First-principles data

Task: estimate the r²SCAN result for Ga substituting for Sn in SnGe6Si (P3m1) (1 in 4) (remark: doubtful).
Answer: average DOS within approximately ±0.4 eV of the Fermi level 0.073 states/eV per atom

Task: estimate the PBEsol result for a (010)-oriented surface of GaAl3PSb3 (Cm) (8.5 Å film).
Answer: computed direct band gap 1.077 eV

Task: estimate the revPBE result for an isolated sheet of TiPt2Te2Se4.
Answer: computed band gap E_g 0.33 eV

Task: estimate the PET-OMat-S (machine-learned potential) result for V2RuIrO8 (P2/m) (remark: doubtful: it relaxed to a cell whose proportions differ from the given one's by over 8%).
Answer: G_H 96.71 GPa, Young's modulus (Voigt–Reuss–Hill average) 253.2 GPa, frequency of the highest optical mode at Γ in the computed cell 679.0 1/cm and mixing enthalpy with respect to P2/m Ru3IrO8 and P2/m V3IrO8 40.78 meV per atom

Q: What does r²SCAN give for Ni6InSnBiSb (Pmm2) (remark: doubtful: it includes the strain energy of another functional's geometry)?
A: The mixing enthalpy with respect to Pmm2 Ni6In2BiSb and Pmm2 Ni6Sn2BiSb is -5.105 meV per atom.

Task: estimate the HSE06@PBE result for a (100) film of SiO2 (about 13 Å thick, with S for the outermost O).
Answer: conduction band minimum below the vacuum level 3.30 eV

Task: estimate the PBE+D3(BJ) result for AlB5N6 (P-62m).
Answer: unit-cell parameter a 4.527 Å, c-axis length 6.421 Å, ρ 2.405 g/cm^3, nearest-neighbor distance averaged over all atoms 1.487 Å and mean separation ⟨d⟩ between aluminum and its 3 closest neighbors 1.729 Å

Q: What does HSE06 give for a (010)-oriented surface of HZO (Pc) (15.7 Å film)?
A: The computed direct band gap is 5.308 eV.

Q: What does PBE give for Ba substituting for K in potassium hexafluorotitanate (P-3m1) (1 in 6) (remark: doubtful)?
A: The unit-cell parameter a is 5.824 Å and the c-axis length is 4.726 Å.

Q: What does PBEsol give for a neutral Ba vacancy in Ba2TiMnO6 (Fm-3m) (30-atom cell, from the pure elements) (remark: not the ground state; doubtful)?
A: The formation energy is 8.55 eV.

Task: estimate the PBE result for Ta2NbN3 (Pmm2) (remark: doubtful).
Answer: average DOS within approximately ±0.4 eV of the Fermi level 0.116 states/eV per atom

Q: What does r²SCAN give for Sc4AlN5 (C2/m)?
A: The frequency of the lowest Γ-point optical mode (negative values denote imaginary frequencies) is 198.0 1/cm.

Q: What does PBEsol give for Li3PS2Se2 (C2)?
A: The unit-cell parameter a is 11.49 Å, the unit-cell parameter b is 5.727 Å and the c-axis length is 5.747 Å.

Q: What does PBE give for LaCuSbO (P4/nmm)?
A: The average DOS within approximately ±0.2 eV of the Fermi level is 0.323 states/eV per atom.

Task: estimate the PBEsol result for a neutral Si monovacancy in GeSiN2O (Cm) (30-atom cell, from the pure elements).
Answer: formation energy 12.95 eV

Q: What does MACE-MPA-0 (machine-learned potential) give for cubic BaSnO3 (Pm-3m)?
A: The longitudinal wave velocity of the polycrystalline aggregate is 5.945 km s⁻¹, the polycrystalline transverse sound velocity is 3.470 km s⁻¹ and the Debye temperature (elastic) is 468.3 K.
When it is measured, the longitudinal speed of sound is 6.37 km/s (at 95% of full density, at room temperature, by ultrasonic pulse-echo, on a polycrystal), the transverse speed of sound is 3814 m/s (cubic, ceramic, ultrasonic pulse-echo) and the Debye temperature is 497 K (cubic, single crystal, calorimetric).

Task: estimate the PBE result for the (11-20) surface of Mg2SSe (P3m1) (6.2 Å film).
Answer: conduction band minimum below the vacuum level 3.14 eV

Q: What does MACE-MPA-0 (machine-learned potential) give for Co5Ge2Si3 (P4/mmm)?
A: The heat of formation is -0.28 eV per atom.

Task: estimate the EAM (force field) result for dhcp cobalt.
Answer: cell volume per atom 11.2 Å³ per atom
In experiments on Co (Fm-3m), the volume is 11.13 Å³/atom (diffraction).

Q: What does r²SCAN give for a (10-10)-oriented surface of NiAs-type chromium monotelluride (P63/mmc) (10.5 Å film)?
A: The workfunction is 4.60 eV.

Q: What does PBEsol give for CaMgSnPBr3 (Pmmm)?
A: The average DOS within approximately ±0.4 eV of the Fermi level is 0.118 states/eV per atom and the frequency of the highest optical mode at Γ in the computed cell is 235.4 1/cm.

Task: estimate the GW (G0W0 from PBE) result for CuAu-ordered Ga2AsP.
Answer: computed band gap E_g 1.54 eV
As measured, Ga2AsP (alloy, F-43m) has a band gap of 2.0 eV (300 K).

Task: estimate the r²SCAN result for K2NaLiTa4O12 (Amm2) (remark: doubtful: it includes the strain energy of another functional's geometry).
Answer: mixing enthalpy with respect to Pmm2 KLiTa2O6 and Pmm2 KNaTa2O6 2.009 meV per atom

Task: estimate the PET-OMat-S (machine-learned potential) result for a (111)-oriented surface of cubic lead fluoride (6.8 Å film).
Answer: surface energy 0.19 J/m2

Task: estimate the PBEsol result for a neutral Al monovacancy in InAl2P3 (Imm2) (30-atom cell).
Answer: computed largest eigenvalue gap in the neighborhood of the Fermi level 1.337 eV and computed E_gap (HOMO-LUMO) 0.000 eV

Task: estimate the SevenNet-l3i5 (machine-learned potential) result for MgGe2O5 (Cmcm).
Answer: G_H 72.94 GPa, Young's modulus (Voigt–Reuss–Hill average) 189.8 GPa, Poisson's ratio (Voigt–Reuss–Hill average) 0.301, longitudinal wave velocity of the polycrystalline aggregate 7.395 km s⁻¹, polycrystalline transverse sound velocity 3.947 km s⁻¹ and Debye temperature (elastic) 589.1 K

Q: What does PBEsol give for Se substituting for Sb in SrAg4Sb2 (R-3m) (1 in 8)?
A: The average DOS within approximately ±0.4 eV of the Fermi level is 0.210 states/eV per atom.

Q: What does LDA give for the (11-20) surface of wurtzite ZnSe (P63mc) (6.0 Å film)?
A: The valence band maximum below the vacuum level is 6.06 eV.
In experiments on ZnSe (F-43m), the ionisation energy is 6.82 eV (vacuum-cleaved surface).

Task: estimate the PBE result for N substituting for O (next to 1 Mg and 3 Zn) in MgZnO2 (P3m1) (under +2.4% of biaxial strain in the (0001) plane, 16.7% N).
Answer: unit-cell parameter a 3.379 Å, c-axis length 5.035 Å, ⟨d⟩ from the doped site to its 4 NNs 2.016 Å and ΔV_atom/V_atom -0.563 %

Q: What does LDA give for a neutral Sc vacancy in MgScGaO4 (R3m) (28-atom cell, from the pure elements) (remark: doubtful: it includes the strain energy of another functional's geometry)?
A: The formation energy is 14.56 eV.

Q: What does HSEsol give for a neutral Pb monovacancy (6-fold site) in Pb3ZrTi2O9 (Pm) (30-atom cell) (remark: doubtful)?
A: The computed largest eigenvalue gap in the neighborhood of the Fermi level is 1.698 eV.

Task: estimate the SevenNet-0 (machine-learned potential) result for lithium tantalate (P4mm).
Answer: cell volume per atom 12.7 Å³ per atom
When LiTaO3 (R3c) is measured, the volume is 10.56 Å³/atom (diffraction).